First-principles data

## cubic Al$_3$BN$_4$ (P-43m, no. 215), (001) plane strained biaxially by +3.6%
DFT-PBEsol results
computed minimum direct band gap: 2.846 eV

## Ba2BiTaO6 (R-3), -3% biaxial strain in the (0001) plane, other dimensions held
vdW-DF2 results
computed minimum direct band gap: 2.771 eV
measured: Ba2BiTaO6 (R-3): band gap 3.2 eV (film, 40 nm, optical absorption)

## monoclinic GeSi$_2$O$_6$ (C2, no. 5), (100) plane strained biaxially by -1.5%
HSE06@PBE results
computed minimum direct band gap: 6.480 eV

## antimony tritelluride, 2D slab
PBE+D3(BJ) results
computed minimum direct band gap: 0.813 eV

## SnZnO2 (Pm)
hybrid DFT (HSE06) results
computed minimum direct band gap: 1.293 eV

## rock-salt silver monochloride (Fm-3m, no. 225), shear strain of +4.5% between the [001] and [110] directions
HSE06@PBE results
computed minimum direct band gap: 4.109 eV
measured: unstrained AgCl (Fm-3m): smallest direct gap 5.1 eV (roughly, at an unstated temperature, from the absorption edge)

## orthorhombic Ca$_2$CdGeO$_5$ (Pmm2, no. 25), shear strain of +3% between the [100] and [001] directions
DFT-PBE results
computed minimum direct band gap: 1.853 eV

## rhombohedral lithium metaniobate (R3c, no. 161), (0001) plane strained biaxially by +1.5%
DFT-PBEsol results
computed minimum direct band gap: 3.247 eV
measured: unstrained LiNbO3 (R3c): smallest direct gap 3.9 eV (single crystal, 298 K, direct transition)

## cubic perovskite caesium cadmium fluoride (Pm-3m, no. 221), +2% (001) biaxial strain, out-of-plane dimension fixed
DFT (r2SCAN) results
computed minimum direct band gap: 4.973 eV

## orthorhombic In$_3$AlP$_4$ (Pmm2, no. 25)
PBE0@PBE results
computed minimum direct band gap: 2.566 eV
measured: In3AlP4 (alloy, P63mc): band gap 2.05 eV (nanostructure, 300 K, cathodoluminescence)

## hexagonal GeSiO$_4$ (P6$_3$, no. 173), -3% (0001) biaxial strain, out-of-plane dimension fixed
revPBE+D3(BJ) results
computed minimum direct band gap: 4.584 eV

## rhombohedral Zn$_3$GeO$_4$ (R3m, no. 160), (0001) plane strained biaxially by -1%
r²SCAN+rVV10 results
computed minimum direct band gap: 1.171 eV

## monoclinic Ge$_2$SeTe (Cm, no. 8), (010) plane strained biaxially by +1%
PBE0@PBE results
computed minimum direct band gap: 1.561 eV

## monoclinic SnGe$_3$O$_8$ (C2/m, no. 12)
PBE0@PBE results
computed minimum direct band gap: 3.342 eV

## tetragonal zirconium oxide (P4$_2$/nmc, no. 137), +1% [001] uniaxial strain, lateral dimensions fixed
LAK results
computed minimum direct band gap: 4.833 eV
measured: ZrO2 (tetragonal, P42/nmc): smallest direct gap 5.87 eV (film, nanostructure, 5 nm layers in Al2O3 nanolaminate, Al2O3 absorption subtracted, optical transmission and reflection)

## Janus SnSSe (P3m1, no. 156), +1% (0001) biaxial strain, out-of-plane dimension fixed
PW91 results
computed minimum direct band gap: 1.004 eV